First-principles data

Crystal; Symmetry; System; Theory; Remark; Result; experimental value
La3GaC(110) slab; Pm-3m; -; DFT-r2SCAN; perhaps lowered by a distortion; surface energy 0.66 J m-2; -
HfTaGe; I4/mmm; -; DFT-r2SCAN; -; "density 13.12 g/cm3; E_hull (compound itself excluded from the hull) 9 meV atom⁻¹; atomisation energy per atom 6.70 eV per atom; density of states at the Fermi energy 0.38 per eV per atom"; -
xenotime YPO4; -; -; DFT-HSE06; -; mean atomic volume 12.0 Å³/atom; volume = 11.94 Å³/atom (diffraction)
La2Ir3Al5; Ibam; -; DFT-r2SCAN; -; mean atomic volume 19.1 Å³/atom; -
BaTe2O6; Cmcm; As_{Te} center; the study of a defect (r2SCAN, against HSE06's band edges, with one trapped carrier's self-interaction removed); -; "defect formation energy at mid-gap under the most favorable growth conditions 1.61 eV; formation energy of the defect on its preferred site (Fermi level at midgap, most favourable chemical potentials) 1.01 eV"; -
SrLu2O4; Cmcm; -; DFT-HSE06; -; "calculated minimum direct energy gap 4.81 eV; calculated band gap with SOC 4.68 eV"; -
InVO4; I4_1/amd; -; DFT-r2SCAN; -; magnetization M 0.00 Bohr magnetons per atom; -
Ti2NbGe2(221) slab; P4/mbm; -; the study of adsorption in HSE06+D4 (starting from r2SCAN's structures); -; ΔE_ads of O (HSE06-D4) -2.904 eV; -
LuMnSn2(001) slab; Pbam; -; DFT-r2SCAN; on (001), O next to Lu, H to Lu and Mn; "Ea(H2O* dissociation, r2SCAN) 0.34 eV; ETS(H2O dissociation, r²SCAN) -0.857 eV"; -
Sc2SbTe(10-14) slab; R-3m; -; r2SCAN+rVV10; -; surface energy 0.65 J m-2; -
HoAsSe; Pnma; -; r2SCAN+rVV10; -; incompressibility 86 GPa; -
KGd(CO3)2; C2/c; -; r2SCAN+rVV10; -; mean atomic volume 13.1 Å³/atom; -
MgGa2GeN4; I-42m; -; DFT-r2SCAN; -; "equilibrium crystal shape (ECS) elongation 1; flatness of the equilibrium crystal shape 1; relative area of the most exposed facet family in the Wulff construction 63 %; mean surface energy of the equilibrium morphology 2.02 J m-2; formation energy of a 5 nm nanoparticle -0.478 eV per atom; sphericity of the Wulff shape 0.908"; -
InAlTe2; I4/mcm; -; r2SCAN+rVV10; -; "density 5.44 g/cm3; E_hull (compound itself excluded from the hull) -10 meV atom⁻¹; atomisation energy per atom 3.30 eV per atom"; -
SrBi2; C2/m; -; r2SCAN+rVV10; -; incompressibility 33 GPa; -
Cu2TiAl(110) slab; Fm-3m; -; DFT-r2SCAN; on (110), with the saddle 0.32 eV below the gas; r²SCAN barrier height Eb for dissociative chemisorption of gaseous NH3 0.00 eV; -